Simulation summary

formula  symmetry  functional  remark  result  observed
Ta4CN  P31m  PET-MAD-S 1.6 (machine-learned potential)  -  θD from elastic constants 402.3 K  -
yttrium orthoniobate (YNbO₄)  P2/c, no. 13  r²SCAN  -  θD from elastic constants 513.9 K  -
LiCaSb  P4/nmm  GGA-PBEsol  -  θD from elastic constants 308.5 K  -
GaIn₂SbAs₂  Imm2, no. 44  WC  doubtful  θD from elastic constants 239.3 K  -
GeSi₃  P2/m, no. 10  GFN1-xTB (tight binding)  -  θD from elastic constants 450.3 K  -
B2 TiRu  Pm-3m  GGA-PBE  -  θD from elastic constants 486.9 K  -
Cd3SeTe2  Imm2  LDA  -  θD from elastic constants 172.4 K  -
InTe  Immm  PET-OMAD-S (machine-learned potential)  -  θD from elastic constants 189.9 K  InTe (I4/mcm): Debye temperature 169 K (single crystal, calorimetric, T^3 term of the specific heat)
Ga2Al2PSb3  P-4m2  GGA-PBEsol  -  θD from elastic constants 294.6 K; hole conductivity effective mass (directional harmonic mean) 0.131 m_e  -
AlIn₅N₆  P31m, no. 157  GGA-PBEsol  -  θD from elastic constants 421.3 K  -
ZrHfN₂  P4/mmm, no. 123  GGA-PBEsol  -  θD from elastic constants 581.1 K  -
beta-cobalt metal  -  GGA-PBE  -  θD from elastic constants 502.5 K  Debye temperature 410 K (cubic)
Ga₂AlPAs₂  Imm2, no. 44  PET-OMat-S (machine-learned potential)  -  θD from elastic constants 364.3 K  -
In5GaAs6  Cm  MACE-MPA-0 (machine-learned potential)  -  θD from elastic constants 220.5 K  -
Co₂MnGe  Fm3̄m, no. 225  r²SCAN  -  θD from elastic constants 510.4 K  -
Ba₃Si₂  P4₃2₁2, no. 96  GGA-PBEsol  -  θD from elastic constants 199.8 K  -